Computed values

| formula | symmetry | case | theory | remark | result | lab value |
|---|---|---|---|---|---|---|
| tetragonal Ni-Mn-Ga compound Ni2MnGa | I4/mmm, #139 | (100) slab, t_film = 5.6 Å | DFT-PBEsol | - | electronic density of states near the Fermi level (within about 0.2 eV) 0.673 states/eV per atom; near-EF spin polarization -29.57 %; maximum local spin moment 3.660 Bohr magnetons | - |
| monoclinic iridium ditelluride | C2/m, #12 | (001) slab, t_film = 8.8 Å | DFT-r2SCAN | - | electronic density of states near the Fermi level (within about 0.2 eV) 0.289 states/eV per atom | - |
| gamma-CuTi-type TiAg | - | - | DFT-PBEsol | - | electronic density of states near the Fermi level (within about 0.2 eV) 0.464 states/eV per atom; mean magnitude of the group velocity on the Fermi surface 3.942 10⁵ m/s | - |
| tetragonal ordered Nb0.5Ta0.5C | P4/mmm, #123 | (110) slab, t_film = 11.2 Å | DFT (LDA) | - | electronic density of states near the Fermi level (within about 0.2 eV) 0.366 states/eV per atom | - |
| tetragonal ruthenium zinc silicide (Ru2ZnSi) | P4/mmm, #123 | - | DFT-PBEsol | - | electronic density of states near the Fermi level (within about 0.2 eV) 0.882 states/eV per atom; mean magnitude of the group velocity on the Fermi surface 3.898 10⁵ m/s | - |
| Fe2As | P4/nmm | (100) surface, 7.1 Å film | WC | - | electronic density of states near the Fermi level (within about 0.2 eV) 1.111 states/eV per atom; near-EF spin polarization -38.09 %; maximum local spin moment 2.388 Bohr magnetons | - |
| triclinic CuC2N2S2 | P-1, #2 | - | DFT-PBEsol | not the ground state; doubtful: the run may have ended in a false, metastable or unconverged electronic or spin state | electronic density of states near the Fermi level (within about 0.2 eV) 0.492 states/eV per atom; maximum local spin moment 0.000 Bohr magnetons | ordered moment 0.3 μB (for Cu, at 1.4 K, by neutron diffraction, on a powder) |
| CsCl-type ruthenium aluminide | - | (110) slab, t_film = 8.4 Å | WC | - | electronic density of states near the Fermi level (within about 0.2 eV) 0.860 states/eV per atom | - |
| hexagonal Mn2SbBi | P-6m2, #187 | (11-20) slab, t_film = 4.2 Å | DFT-PBE | - | electronic density of states near the Fermi level (within about 0.2 eV) 0.692 states/eV per atom; near-EF spin polarization 2.51 %; maximum local spin moment 3.438 Bohr magnetons | - |
| Pb-Sn compound Pb3Sn | - | (0001) surface slab, thickness ≈ 11 Å, Ge substituted for the outermost Pb | DFT-r2SCAN | - | electronic density of states near the Fermi level (within about 0.2 eV) 0.483 states/eV per atom | - |
| orthorhombic CoSBr | Pmmn, #59 | - | WC | - | electronic density of states near the Fermi level (within about 0.2 eV) 0.331 states/eV per atom | - |
| tetragonal vanadium tantalum carbide (VTaC2) | P4/mmm, #123 | - | DFT-PBE | - | electronic density of states near the Fermi level (within about 0.2 eV) 0.515 states/eV per atom; mean magnitude of the group velocity on the Fermi surface 5.110 10⁵ m/s | - |
| hexagonal Sn2CGe | P63mc, #186 | (10-10) slab, t_film = 6.8 Å | DFT-PBEsol | - | electronic density of states near the Fermi level (within about 0.2 eV) 0.379 states/eV per atom | - |
| orthorhombic tungsten diphosphide | - | (010) slab, t_film = 22.3 Å | DFT-PBEsol | - | electronic density of states near the Fermi level (within about 0.2 eV) 0.287 states/eV per atom | - |
| hexagonal Ni-Ag compound NiAg | P-6m2, #187 | - | DFT-r2SCAN | doubtful | electronic density of states near the Fermi level (within about 0.2 eV) 0.991 states/eV per atom; mean magnitude of the group velocity on the Fermi surface 3.246 10⁵ m/s; maximum local spin moment 0.402 Bohr magnetons | - |
| ThCr2Si2-type Ba122 | - | (101) slab, t_film = 3.8 Å | PW91 | doubtful | electronic density of states near the Fermi level (within about 0.2 eV) 1.027 states/eV per atom | - |
| orthorhombic Mn-Fe compound Mn2Fe3 | Fmmm, #69 | (001) slab, t_film = 9.9 Å | DFT-PBEsol | - | electronic density of states near the Fermi level (within about 0.2 eV) 1.433 states/eV per atom; near-EF spin polarization 36.47 %; maximum local spin moment 2.215 Bohr magnetons | - |
| orthorhombic WMoGeSi3 | Amm2, #38 | (010) slab, t_film = 6.9 Å | DFT-PBE | doubtful | electronic density of states near the Fermi level (within about 0.2 eV) 0.676 states/eV per atom | - |
| monoclinic Pt-Ni-Cd compound Pt2NiCd | C2/m, #12 | (010) slab, t_film = 4.1 Å | DFT (LDA) | - | electronic density of states near the Fermi level (within about 0.2 eV) 1.831 states/eV per atom | - |
| monoclinic In-Sn compound In6Sn | C2/m, #12 | - | DFT-PBE | - | electronic density of states near the Fermi level (within about 0.2 eV) 0.442 states/eV per atom | - |
| Ni-Cu-Al compound NiCu2Al3 | - | (10-10) surface slab, thickness ≈ 7 Å, indexed as {211} in the underlying cubic cell | DFT-r2SCAN | - | electronic density of states near the Fermi level (within about 0.2 eV) 0.384 states/eV per atom | - |
| GaBSb2 | R3m | - | DFT-PBE | - | electronic density of states near the Fermi level (within about 0.2 eV) 0.058 states/eV per atom | - |
| tetragonal Pb-Bi compound PbBi | P4/mmm, #123 | (110) slab, t_film = 5.0 Å | DFT-PBEsol | - | electronic density of states near the Fermi level (within about 0.2 eV) 0.471 states/eV per atom | - |
| tetragonal Na-Bi compound NaBi | P4/mmm, #123 | - | DFT-PBEsol | - | electronic density of states near the Fermi level (within about 0.2 eV) 0.382 states/eV per atom; mean magnitude of the group velocity on the Fermi surface 10.10 10⁵ m/s | - |
| trigonal niobium tin sulfide (NbSn3S8) | P-3m1, #164 | two-dimensional (2D) nanosheet, 2 monolayers | PBE+D3(BJ) | doubtful: the cells may differ in a second way, such as a distortion that only some of them made, so their differences needn't come from the stated change | electronic density of states near the Fermi level (within about 0.2 eV) 0.333 states/eV per atom | - |
| trigonal mercury tin selenide (HgSnSe3) | P3m1, #156 | two-dimensional (2D) nanosheet, number of layers: 1 | PBE+D3(BJ) | - | electronic density of states near the Fermi level (within about 0.2 eV) 0.366 states/eV per atom | - |
| hexagonal nickel selenide | - | (10-10) slab, t_film = 6.3 Å | DFT-PBEsol | doubtful | electronic density of states near the Fermi level (within about 0.2 eV) 0.721 states/eV per atom | - |
| Zr2N2O | - | (001) surface slab, ca. 8 Å thick, in the ordered crystal's own setting, outermost O sites occupied by S | AM05 | - | electronic density of states near the Fermi level (within about 0.2 eV) 0.088 states/eV per atom | - |
| palladium | - | (111) slab, t_film = 13.7 Å | optB88-vdW | - | electronic density of states near the Fermi level (within about 0.2 eV) 2.297 states/eV per atom | - |
| Ti3CN2 | Immm | (001) surface, 4.5 Å film | DFT-PBE | - | electronic density of states near the Fermi level (within about 0.2 eV) 0.320 states/eV per atom | - |
| orthorhombic niobium tungsten silicide (NbWSi4) | Cmmm, #65 | (100) slab, t_film = 4.6 Å | DFT-r2SCAN | - | electronic density of states near the Fermi level (within about 0.2 eV) 0.555 states/eV per atom | - |
| cubic ruthenium | Fm-3m, #225 | - | AM05 | - | electronic density of states near the Fermi level (within about 0.2 eV) 1.112 states/eV per atom; mean magnitude of the group velocity on the Fermi surface 6.599 10⁵ m/s | - |